DFT (r2SCAN) run on Ba₃ZrTi₂O₉ (P3̄m1, #164), neutral barium-site vacancy (site 1 of 2), 30 atoms per supercell finished: calculated maximum gap around the Fermi energy = 2.773 eV, calculated E_LUMO − E_HOMO = 0.000 eV
hybrid DFT (HSE06) run on (001) NaTlO₂ surface (I4₁/amd, #141), 9.4 Å thin film (remark: doubtful: it includes the strain energy of another functional's geometry) finished: surface formation energy = 1.03 J/m²
hybrid DFT (HSE06) run on InAuNiSn (C2/m), (010) surface, 10.3 Å film finished: density of states N(E) averaged over approximately EF ± 0.2 eV = 0.373 states/eV per atom
hybrid DFT (HSE06) run on Lu₄Se₃S (Pm3̄m, #221), neutral lutetium-site vacancy (next to 6 Se), 32 atoms per supercell finished: density of states N(E) averaged over approximately EF ± 0.4 eV = 0.377 states/eV per atom
hybrid DFT (HSE06) run on VRuRhZn (F-43m) (remark: doubtful) finished: calculated minimum direct band gap = 0.340 eV
hybrid DFT (HSE06) run on MgCu3Ga2 (P63/mmc), Cd substituting for Mg, 1 in 6 finished: density of states N(E) averaged over approximately EF ± 0.4 eV = 0.243 states/eV per atom
rVV10 run on TiPt₂Se₃Te₃ (P3m1, #156), phosphorus at the tellurium position (site 1 of 3), substitution level 1/12 finished: substitution energy = 0.47 eV
HSEsol run on (010) Sc₂Ag₂SnS₆ surface (C2/m, #12), 11.2 Å thin film finished: calculated minimum direct band gap = 1.931 eV
hybrid DFT (HSE06) run on zinc-blende MgSe (F-43m) finished: cell length a = 5.944 angstrom, calculated density = 3.266 g cm⁻³, avg. NN distance rNN = 2.574 angstrom, Se–neighbour distance averaged over the 4 closest atoms = 2.574 angstrom; vs observed: MgSe (phase not stated): density = 4.21 g/cm³
DFT (r2SCAN) run on (010) PtBi₂ surface (Pnnm, #58), 10.2 Å thin film finished: work function Φ = 4.23 eV
HSEsol run on Nb₁₄PtSn (Cmmm, #65), neutral niobium-site vacancy (site 3 of 6), 32 atoms per supercell finished: density of states N(E) averaged over approximately EF ± 0.4 eV = 0.833 states/eV per atom
DFT-PBEsol run on MgCuIn₄ (I4/mcm, #140), cadmium at the magnesium position, substitution level 1/4 finished: density of states N(E) averaged over approximately EF ± 0.4 eV = 0.308 states/eV per atom
MACE-MPA-0 (machine-learned potential) run on Cu₂GeS₃ (Imm2, #44), zinc at the copper position, substitution level 1/10 finished: substitution energy = -0.45 eV
DFT (r2SCAN) run on (100) Pt₄Cu₃Al surface (C2/m, #12), 5.9 Å thin film finished: work function Φ = 5.07 eV
vdW-DF run on V₂GaC (P6₃/mmc, #194) finished: density of states N(E) averaged over approximately EF ± 0.4 eV = 0.591 states/eV per atom
r2SCAN+rVV10 run on HfZr₂Co₃ (P3̄m1, #164) finished: density of states N(E) averaged over approximately EF ± 0.4 eV = 0.526 states/eV per atom, electron spin polarization in an energy window around EF = 59.14 %, highest spin moment of any atom = 1.468 μB
WC run on (110) FePt₂Zn surface (P4/mmm, #123), 7.8 Å thin film finished: magnetic moment per atom = 0.86 μB/atom
HISS run on LiBi3O4At2 (Amm2), (110) surface, 7.9 Å film finished: calculated minimum direct band gap = 2.017 eV
hybrid DFT (HSE06) run on ZrAuAl₂ (P4/mmm, #123), mercury at the aluminum position, substitution level 1/16 (remark: doubtful: it includes the strain energy of another functional's geometry) finished: substitution energy = 0.99 eV
r2SCAN+rVV10 run on CrNi₅Cu₂ (I4/mmm, #139) finished: density of states N(E) averaged over approximately EF ± 0.4 eV = 0.917 states/eV per atom, electron spin polarization in an energy window around EF = -5.32 %, highest spin moment of any atom = 2.386 μB
DFT (r2SCAN) run on (110) SrScCuSSe₂ surface (Cmcm, #63), 7.5 Å thin film finished: avg. NN distance rNN = 2.450 angstrom, geometric slab thickness excluding atomic radii = 6.739 angstrom, shortest nearest-neighbor distance = 2.218 angstrom
N12 run on Ga₃PAsSb (P3m1, #156), neutral arsenic-site vacancy (site 2 of 2), 36 atoms per supercell finished: calculated E_LUMO − E_HOMO = 0.000 eV
evGW0@r2SCAN run on YBiV2O8 (I-4m2) finished: calculated maximum gap around the Fermi energy = 5.106 eV, calculated E_LUMO − E_HOMO = 5.106 eV; vs observed: Bi0.5Y0.5VO4 (alloy, I41/amd): band gap = 2.7 eV (diffuse reflectance onset)
DFT (r2SCAN) run on PbCo₂F₆ (P3̄1m, #162) finished: highest spin moment of any atom = 2.759 μB
HISS run on (112̄0) Mg₂Cd₃S₄Te surface (R3m, #160), 4.2 Å thin film finished: electron affinity χ = 3.22 eV
DFT (r2SCAN) run on MoRu3Al2 (Cmmm) finished: calculated density = 9.087 g cm⁻³, avg. NN distance rNN = 2.593 angstrom, cell length a = 4.277 angstrom, unit-cell parameter b = 12.82 angstrom, lattice parameter c = 6.041 angstrom, Mo–neighbour distance averaged over the 8 closest atoms = 2.621 angstrom
PET-OMat-S+D3(BJ) (machine-learned potential) run on BiSbS₂I₂ (Pmn2₁, #31) finished: Hill-averaged shear modulus GH = 10.86 GPa, VRH Young's modulus = 27.91 GPa, Poisson's ratio (Voigt–Reuss–Hill average) = 0.285
r2SCAN+rVV10 run on ScPt₃Al₂ (P6₃/mmc, #194), neutral antisite scandium on the aluminum sublattice, 48 atoms per supercell finished: density of states N(E) averaged over approximately EF ± 0.4 eV = 0.263 states/eV per atom
DFT-PBEsol run on (112̄0) CuZnTe₂ surface (P3m1, #156), 8.3 Å thin film finished: surface formation energy = 0.40 J/m²
DFT (r2SCAN) run on Hf₆C₃N₂O (P1̄, #2), neutral hafnium-site vacancy (next to 3 C and 3 N), 36-atom supercell, elemental reference states finished: formation energy = 4.25 eV
r2SCAN+D3(BJ)-ATM run on Sc₃Pt₇Si₄ (P1̄, #2) finished: density of states N(E) averaged over approximately EF ± 0.4 eV = 0.412 states/eV per atom
HSE12s run on RuNi₄Al₅ (P4/mmm, #123), cadmium at the aluminum position (site 3 of 3), substitution level 1/20 finished: density of states N(E) averaged over approximately EF ± 0.4 eV = 0.307 states/eV per atom